Formula; Symmetry; Case; Method; Remark; Computed band gap [eV]; experimental value
Sn2STe; #26; (0 1 0) slab, 9.2 Å film; hybrid DFT (HSE06); doubtful: the cells may differ in a second way, such as a distortion that only some of them made, so their differences needn't come from the stated change; 1.22; -
Au2Ag intermetallic; #63; (1 0 0) slab, 10.2 Å film; OFR2; -; 0.00; -
V4WRu intermetallic; #123; (1 0 1) slab, 11.3 Å film; hybrid DFT (HSE06); -; 0.00; -
HfNb6Mo2 intermetallic; -; (001)-oriented film, about 9 Å thick (on the ordered crystal's own axes), with V for the outermost Nb; hybrid DFT (HSE06); -; 0.00; -
Na2PdSe2 (sodium palladium selenide); #36; -; DFT (r2SCAN); -; 0.91; -
GdLuNi4Al10; C2/m; -; DFT-PBEsol; -; 0.00; -
Ba2SeTe; #59; (0 1 0) slab, 16.9 Å film; DFT-PBEsol; -; 1.49; -
MnOF2; #14; (0 1 0) slab, 7.4 Å film; hybrid DFT (HSE06); -; 1.45; -
TlGeI3; #62; (0 1 0) slab, 6.5 Å film; sX-LDA; -; 2.45; -
Sr2PdCuAs2 (strontium palladium copper arsenide); #187; (11-20) slab, 6.3 Å film; HSEsol; -; 0.00; -
Y5Ir4Ni; P4/mmm; (110) surface, 4.7 Å film; r2SCAN+rVV10; -; 0.00; -
MgPt3O8; R-3m; sheet, 2 layers; r2SCAN+D3(BJ); -; 0.00; -
Li2CaI4; C2/m; (110) surface, 4.3 Å film; HSE12s; -; 4.71; -
LuZnSn2 intermetallic; -; (100)-oriented film, about 8 Å thick, with Y for the outermost Lu; hybrid DFT (HSE06); -; 0.00; -
nickel chloride; #186; atomically thin sheet, 1 layer; HISS; -; 5.14; bulk NiCl2 (R-3m): band gap 4.7 eV (single crystal, 100 K, photoconductivity)
Nb4Ru intermetallic; #12; (1 1 0) slab, 12.7 Å film; hybrid DFT (HSE06); -; 0.00; -
NbMnAs (niobium manganese arsenide); #189; (10-10) slab, 11.1 Å film; hybrid DFT (HSE06); not the ground state; 0.00; -
CaRhIrSn2; P4/nmm; (100) surface, 8.8 Å film; DFT-PBEsol; -; 0.00; -
YFe4As2 (yttrium iron arsenide); #136; -; hybrid DFT (HSE06); -; 0.00; -
TiSiNbGe3; #5; -; hybrid DFT (HSE06); -; 0.00; -
Au2AgSn4 intermetallic; #166; (10-11) slab, 3.9 Å film; DFT-PBEsol; -; 0.00; -
strontium zinc tungstate; #87; (1 0 0) slab, 11.1 Å film; DFT (LDA); -; 2.49; -
Ta3In intermetallic; #123; -; r2SCAN+rVV10+SOC; -; 0.00; -
MgAg8Sn2 intermetallic; #12; (1 0 0) slab, 14.6 Å film; HSEsol; -; 0.00; -
Y3CoTe (yttrium cobalt telluride); #11; -; vdW-DF-cx; -; 0.00; -
Pt3Cu2 intermetallic; #164; -; hybrid DFT (HSE06); -; 0.00; -
Cu4Sn3SiP8; #5; -; hybrid DFT (HSE06); -; 0.00; -
Ca2Pd2Bi intermetallic; #15; (1 0 0) slab, 14.6 Å film; hybrid DFT (HSE06); -; 0.00; -
TaTi2Sn2Se10 (tantalum titanium tin selenide); #12; -; MS-PBEl; -; 0.00; -
HfTi3C2N2; #160; (11-20) slab, 7.7 Å film; optB86b-vdW; -; 0.00; -
CuAl5 intermetallic; #47; (1 1 0) slab, 4.5 Å film; DFT (r2SCAN); -; 0.00; -
CrSnO4 (chromium tin oxide); #119; (1 0 0) slab, 7.6 Å film; BEEF-vdW; -; 0.24; -